Task: estimate the DFT-PBE result for Hf₃ZrC₃O in Pmmm, #47.
Answer: V/N 13 Å3/atom

Task: estimate the DFT-r2SCAN result for RuMo in Pm-3m (remark: doubtful).
Answer: magnetic moment 0.6 μB per atom

Task: estimate the DFT-r2SCAN result for VSbO₂F₂ in C2/c, #15.
Answer: magnetic moment 0.0 μB per atom

Q: What does PET-OMat-S (machine-learned potential) give for TiVO₄ in I-4m2, #119 (remark: without LO-TO splitting)?
A: The ω_max(Γ) is 597 1/cm.

Q: What does DFT-PBE give for La₂MnAlO₆ in R-3, #148?
A: The density of states N(E) averaged over approximately EF ± 0.2 eV is 0.304 states/eV per atom, the spin polarisation of the electronic states near the Fermi level is 100 % and the highest spin moment of any atom is 3.571 Bohr magnetons.

As measured, CdS (wurtzite, P63mc) has a bulk modulus of 62 GPa (298 K).
Q: What does DFT-PBE give for zinc-blende CdS in F-43m, #216?
A: The bulk modulus is 54 GPa.

Q: What does SCAN give for cubic double perovskite Ba₂CaMoO₆ (+1.5% biaxial strain in the (001) plane) (remark: doubtful)?
A: The reciprocal of the direction-averaged inverse hole effective mass is 1.870 m_0.

Q: What does DFT-PBEsol give for TaSi in P6₃/mmc, #194 (at 1.5 GPa) (remark: doubtful)?
A: The mean magnitude of the group velocity on the Fermi surface is 3.900 10⁵ m/s.

Q: What does AM05+SOC give for SnPb₂S₃ in I4/mmm, #139 (-1.5% uniaxial strain along [001])?
A: The V/N is 25 Å3/atom.

Experimentally, unstrained ZnSe (wurtzite, P63mc) has a band gap of 2.8 eV (300 K, direct).
Task: estimate the HSE06@PBE result for hexagonal ZnSe (+2% biaxial strain in the (0001) plane).
Answer: theoretical minimum direct energy gap 2.008 eV

Q: What does EAM (force field) give for Fe₂CoPd in P4/mmm, #123 (-4.5% biaxial strain in the (001) plane)?
A: The lowest optical-branch frequency at the BZ center (negative for an imaginary mode) is 113.7 1/cm.

Task: estimate the rev-vdW-DF2 result for In₂PCl in R3m, #160.
Answer: conduction-band effective mass 0.20 m_0

Q: What does SevenNet-0 (machine-learned potential) give for CaSrNF in R3m, #160?
A: The formation energy per atom is -2.0 eV/atom.

Task: estimate the PBE+D3(BJ) result for AsP₂ in P2₁/m, #11.
Answer: formation energy per atom 0.1 eV/atom

Task: estimate the DFT-PBE result for SnGeSi₂O₈ in P321, #150 (P321 order with 100% unlike pairs) (remark: doubtful: it includes the strain energy of another functional's geometry).
Answer: total-energy difference E − E(ordered P3) -0.019 meV per atom

Q: What does DFT-r2SCAN give for V₂S₅ in Pbam, #55 (at 1.5 GPa)?
A: The density of states N(E) averaged over approximately EF ± 0.4 eV is 0.524 states/eV per atom.

Experimentally, unstrained Ag3Sb (Pmm2) has a volume of 18.93 Å³/atom (diffraction).
Task: estimate the DFT-r2SCAN result for Ag3Sb in Pmm2 (+1.6% uniaxial strain along [100]).
Answer: V/N 20 Å3/atom

Task: estimate the rSCAN result for a 2D sheet of MoSSe (-1% biaxial strain in its plane).
Answer: total energy per atom referenced to zero strain 3.194 meV per atom and average in-plane stress σ2D (+ tensile, − compressive) -1.651 N/m

Task: estimate the PET-OMat-S (machine-learned potential) result for Pb₃Sn₃S₅Se in Cm, #8 (-4.5% biaxial strain in the (001) plane) (remark: doubtful: the cells may differ in a second way, such as a distortion that only some of them made, so their differences needn't come from the stated change).
Answer: total energy per atom referenced to zero strain 22.12 meV per atom

Task: estimate the DFT-PBE result for LaCeBr₆ in P-6, #174 (+3% uniaxial strain along [0001]).
Answer: magnetic moment 0.1 μB per atom

Q: What does PET-MAD-S 1.6 (machine-learned potential) give for NaAg₄I₅ in C2/m, #12?
A: The shear modulus (VRH average) is 10.90 GPa and the Young's modulus (Voigt–Reuss–Hill average) is 29.21 GPa.

In experiments on ZrO2 (Fm-3m), the volume is 10.99 Å³/atom (diffraction).
Q: What does DFT (LDA) give for cubic ZrO2 in Fm-3m?
A: The V/N is 11 Å3/atom.

Q: What does MACE-MPA-0 (machine-learned potential) give for ZnInAlO₄ in Imma, #74?
A: The bulk modulus is 160 GPa.

In the lab, TaO2 (I41/a) shows a volume of 11.31 Å³/atom (diffraction).
Task: estimate the DFT-PBE result for rutile-type TaO₂.
Answer: V/N 12 Å3/atom